{"compound": "AgCa2Sn", "space_group": "Amm2, #38", "system": "+1.2% (100) biaxial strain", "method": "PBEsol", "lattice parameter a [Å]": 4.750, "b-axis length [Å]": 3.955, "lattice parameter c [Å]": 11.76, "calculated density [g cm⁻³]": 4.610, "mean NN distance [Å]": 3.057, "minimum first-shell coordination distance d_min of Sn [Å]": 2.896}
{"compound": "Ag2GePd", "space_group": "P3m1, #156", "system": "external pressure of 5 GPa", "method": "PBE", "volume [Å3/atom]": 16}
{"compound": "YSc2InN4", "space_group": "I4/mmm", "method": "PBEsol", "remark": "doubtful", "static dielectric constant κ": 132}
{"compound": "MoTe2", "system": "nanosheet, uniaxial strain of +1.5% in the sheet plane, transverse to the shortest primitive vector", "method": "PW91", "IP [eV]": 4.9}
{"compound": "AgInLi2", "space_group": "F-43m, #216", "method": "rev-vdW-DF2", "bulk modulus B_0 [GPa]": 45}
{"compound": "AlB2P3", "space_group": "Cmcm, #63", "method": "MACE-MPA-0 (machine-learned potential)", "remark": "doubtful: it includes the strain energy of another functional's geometry", "heat of formation [eV atom⁻¹]": 0.1}
{"compound": "ZnWO4", "space_group": "P2/c", "system": "+1% biaxial strain in the (001) plane", "method": "PBE", "effective mass of electrons [m₀]": 1.22}
{"compound": "FeMo", "space_group": "Cmmm, #65", "method": "r2SCAN", "calculated energy band gap [eV]": 0.0}
{"compound": "HgSeSnTe", "space_group": "Pm, #6", "method": "rVV10", "⟨d_NN⟩ (Hg site, 3-fold coordination) [Å]": 3.054}
{"compound": "Bi2Pt", "space_group": "I4/mmm, #139", "method": "LDA", "density of states within about 0.2 eV of the Fermi energy [states/eV per atom]": 0.437}
{"compound": "BiNiO7Y2", "space_group": "Imma, #74", "method": "r2SCAN", "highest spin moment of any atom [μB]": 1.070}
{"compound": "AlPPt2Ti2", "space_group": "R3m, #160", "method": "PET-OMat-S (machine-learned potential)", "lowest q = 0 optical phonon frequency ν_opt (minus sign if imaginary) [cm-1]": 76.50}
{"compound": "GeSi3Ti3V", "space_group": "Pm, #6", "method": "PBE", "volume [Å3/atom]": 15}
{"compound": "ordered ZrSe0.5Te1.5", "space_group": "P3m1, #156", "method": "revTPSS", "remark": "doubtful", "density of states within about 0.2 eV of the Fermi energy [states/eV per atom]": 0.313}
{"compound": "GaS", "system": "nanosheet, under an in-plane biaxial strain of +4.8%", "method": "PBE", "remark": "without LO-TO splitting", "highest phonon wavenumber at q = 0 (without LO–TO splitting) [cm-1]": 324}
{"compound": "w-BN", "space_group": "P63mc", "system": "-2.25% biaxial strain in the (0001) plane", "method": "PBE", "strain along the (0001) plane normal [%]": 0.265}
{"compound": "HfF2I2", "space_group": "Cmmm", "method": "PBE+D3(BJ)", "calculated density [g cm⁻³]": 5.051, "mean NN distance [Å]": 2.334, "lattice parameter a [Å]": 4.142, "b-axis length [Å]": 18.04, "lattice parameter c [Å]": 4.138, "I-site bond distance averaged over the first neighbor shell [Å]": 2.730}
{"compound": "Au2Cd3Ni3", "space_group": "Pmmm, #47", "system": "+0.8% (001) biaxial strain", "method": "PBE", "lattice parameter a [Å]": 3.933, "b-axis length [Å]": 4.076, "lattice parameter c [Å]": 8.051, "calculated density [g cm⁻³]": 11.68, "mean NN distance [Å]": 2.754, "minimum first-shell coordination distance d_min of Ni [Å]": 2.719}
{"compound": "AgLaO6Ti2", "space_group": "P4/mmm, #123", "system": "+3.6% biaxial strain parallel to (001), zero out-of-plane strain", "method": "PBEsol+U", "remark": "doubtful", "direction-averaged hole mass m_h (harmonic mean) [m₀]": 1.596}
{"compound": "GeS6SiSn", "space_group": "Cc, #9", "method": "r2SCAN", "remark": "doubtful", "direction-averaged hole mass m_h (harmonic mean) [m₀]": 1.274}
{"compound": "CdCl2", "space_group": "R-3m, #166", "method": "LDA", "Hill-averaged shear modulus G_H [GPa]": 11.53, "VRH Young's modulus [GPa]": 29.91, "second-order elastic constant C11 [GPa]": 62.74, "second-order elastic constant C12 [GPa]": 24.47, "second-order elastic constant C13 [GPa]": 12.93}
{"compound": "rutile MgF2", "space_group": "P42/mnm", "system": "-0.5% biaxial strain in the (001) plane", "observed": "unstrained MgF2 (P42/mnm): band gap = 12.4 eV (reflectance)", "method": "PBE+D3(BJ)", "calculated energy band gap [eV]": 7.0}
{"compound": "Ge6Pd7Ti4", "space_group": "Im-3m, #229", "method": "PET-OMat-S (machine-learned potential)", "aggregate compressional wave velocity V_P [km/s]": 4.779, "polycrystalline transverse sound velocity [km/s]": 2.154, "Debye temperature from elastic constants [K]": 287.1}
{"compound": "ordered Cd0.5Zn0.5S", "space_group": "Cm, #8", "system": "uniaxially strained by +1% along [001], zero transverse strain", "method": "PBEsol", "effective mass of electrons [m₀]": 0.14}